Calculated properties

According to DFT (PBEsol), Al_Pt (site 1 of 2) in trigonal RuRh7Pt4 [P-3m1] (25% Al-doped) has an average DOS within approximately ±0.4 eV of the Fermi level of 1.216 states/eV per atom.

At the r2SCAN meta-GGA level, Al_Ge in monoclinic W3MoGe2Si6 [C2/m] (25% Al-doped) shows an average DOS within approximately ±0.4 eV of the Fermi level of 0.189 states/eV per atom.

At the MS-B86bl level, a neutral Sb interstitial in NiAu2Sb6 [P-31m] (27-atom cell) shows an average DOS within approximately ±0.4 eV of the Fermi level of 0.495 states/eV per atom.

At the HSE06 hybrid DFT level, neutral V_Zn in tetragonal SrAuZn2Ga [I4mm] (25-atom supercell) shows an average DOS within approximately ±0.4 eV of the Fermi level of 0.405 states/eV per atom.

According to HSE06 hybrid DFT, monoclinic CaAg8Zn4 [C2/m] has an average DOS within approximately ±0.4 eV of the Fermi level of 0.299 states/eV per atom.

According to PBEsol+D3(BJ), neutral V_Al (site 3 of 3) in tetragonal MgLa2Zn3Al4 [P-4m2] (30-atom supercell) has an average DOS within approximately ±0.4 eV of the Fermi level of 0.444 states/eV per atom.

According to AM05, cubic Ba2SnBiO6 [Fm-3m] has an average DOS within approximately ±0.4 eV of the Fermi level of 0.110 states/eV per atom.

According to HSE06 hybrid DFT, tetragonal RuCu8 [I4/mmm] has an average DOS within approximately ±0.4 eV of the Fermi level of 0.435 states/eV per atom.

According to DFT-LDA, neutral Pd_Ni in monoclinic Pd3NiGe4 [Pm] (32-atom supercell) has an average DOS within approximately ±0.4 eV of the Fermi level of 0.299 states/eV per atom.

According to r2SCAN+D3(BJ)-ATM+SOC, rhombohedral InGa3N2Sb2 [R3m] has an average DOS within approximately ±0.4 eV of the Fermi level of 0.166 states/eV per atom.

According to HSE06 hybrid DFT, Ru_Rh in orthorhombic La5Rh2Au [Fmmm] (1 of 8 replaced) has an average DOS within approximately ±0.4 eV of the Fermi level of 0.872 states/eV per atom.

Experiment gives MnAlGe (P4/nmm) an ordered moment of 1.4 μB (powder, for Mn, neutron diffraction). According to AM05, C38-type MnAlGe has an average DOS within approximately ±0.4 eV of the Fermi level of 0.527 states/eV per atom, an electron spin polarization in an energy window around EF of -14.89 % and a highest spin moment of any atom of 2.129 Bohr magnetons.

According to r2SCAN meta-GGA, neutral V_Pd (site 2 of 4) in orthorhombic Sr2Pd3AsP2 [Immm] (32-atom supercell) has an average DOS within approximately ±0.4 eV of the Fermi level of 0.327 states/eV per atom.

According to r2SCAN meta-GGA, neutral Pt_Sn in trigonal LuPtSn [P31m] (27-atom supercell) has an average DOS within approximately ±0.4 eV of the Fermi level of 0.435 states/eV per atom.

At the DFT (PBEsol) level, neutral V_Ni (next to 3 Ni and 3 Si) in trigonal Sr2Ni4GeSi [P-3m1] (32-atom supercell) shows an average DOS within approximately ±0.4 eV of the Fermi level of 0.604 states/eV per atom.

At the DFT-LDA level, neutral Ge_Sn (next to 4 Ge) in triclinic Sn2Si5C2Ge5 [P1] (28-atom supercell) shows an average DOS within approximately ±0.4 eV of the Fermi level of 0.108 states/eV per atom.

According to HSE06 hybrid DFT, trigonal Zr3CoAl3Sn2 [P31m] has an average DOS within approximately ±0.4 eV of the Fermi level of 0.282 states/eV per atom, an electron spin polarization in an energy window around EF of -6.50 % and a highest spin moment of any atom of 1.477 Bohr magnetons.

At the HSE06 hybrid DFT level, tetragonal Sc2Cu4Ga3Al [P-4m2] shows an average DOS within approximately ±0.4 eV of the Fermi level of 0.415 states/eV per atom.

At the N12 level, Zr_W in D019 WIr3 (1 of 6 replaced) shows an average DOS within approximately ±0.4 eV of the Fermi level of 0.526 states/eV per atom.

At the r2SCAN+D3(BJ) level, Ag_Hf in 1T-HfTe2 [P-3m1] (1 of 9 replaced) shows an average DOS within approximately ±0.4 eV of the Fermi level of 0.294 states/eV per atom.

At the SOGGA level, Cu_Co (site 2 of 2) in rhombohedral Fe3Co4 [R-3m] (1 of 16 replaced) shows an average DOS within approximately ±0.4 eV of the Fermi level of 0.875 states/eV per atom, an electron spin polarization in an energy window around EF of -60.66 %, a net spin magnetisation per cell of 58.64 Bohr magnetons and a highest spin moment of any atom of 2.755 Bohr magnetons.

At the r2SCAN meta-GGA level, orthorhombic Co6Ga5Al [Cmmm] shows an average DOS within approximately ±0.4 eV of the Fermi level of 0.562 states/eV per atom.

At the HSE06 hybrid DFT level, Ga substituting for Si in Mn5Si3-type Zr5Si3 [P63/mcm] (1 in 12) shows an average DOS within approximately ±0.4 eV of the Fermi level of 0.369 states/eV per atom.

According to DFT (PBEsol), tetragonal Ti2TaMn [P4/mmm] has an average DOS within approximately ±0.4 eV of the Fermi level of 1.093 states/eV per atom.

At the HSE06 hybrid DFT level, W_Ta in tetragonal TaPd [P4/nmm] (1 of 16 replaced) shows an average DOS within approximately ±0.4 eV of the Fermi level of 0.444 states/eV per atom.

According to r2SCAN meta-GGA, Ge_In in tetragonal InGa3 [P4mm] (1 of 8 replaced) has an average DOS within approximately ±0.4 eV of the Fermi level of 0.380 states/eV per atom.

At the HSE06 hybrid DFT level, neutral V_Co in cubic TaIrCo4 [F-43m] (24-atom supercell) (remark: doubtful: the run may have ended in a false, metastable or unconverged electronic or spin state) shows an average DOS within approximately ±0.4 eV of the Fermi level of 0.314 states/eV per atom, an electron spin polarization in an energy window around EF of -43.03 % and a net spin magnetisation per cell of 30.61 Bohr magnetons.

According to DFT (PBEsol), Si_C (site 4 of 4) in rhombohedral Ti5Mo2C7 [R-3m] (4.76% Si-doped) has an average DOS within approximately ±0.4 eV of the Fermi level of 0.325 states/eV per atom.

According to DFT (PBEsol), neutral V_La in trigonal LaSc2NO2 [P-3m1] (54-atom supercell) has an average DOS within approximately ±0.4 eV of the Fermi level of 0.265 states/eV per atom.

According to DFT (PBEsol), Sb_Au in tetra-auricupride (AuCu) (1 of 16 replaced) has an average DOS within approximately ±0.4 eV of the Fermi level of 0.297 states/eV per atom.

At the BEEF-vdW level, In substituting for Al (next to 6 Al, 2 Cu, 4 Ni and 2 Pt) in PtNi2Cu3Al6 [I4mm] (16.7% In) shows an average DOS within approximately ±0.4 eV of the Fermi level of 0.276 states/eV per atom.

At the optPBE-vdW level, tetragonal YPd5Ga [P4/mmm] shows an average DOS within approximately ±0.4 eV of the Fermi level of 0.424 states/eV per atom.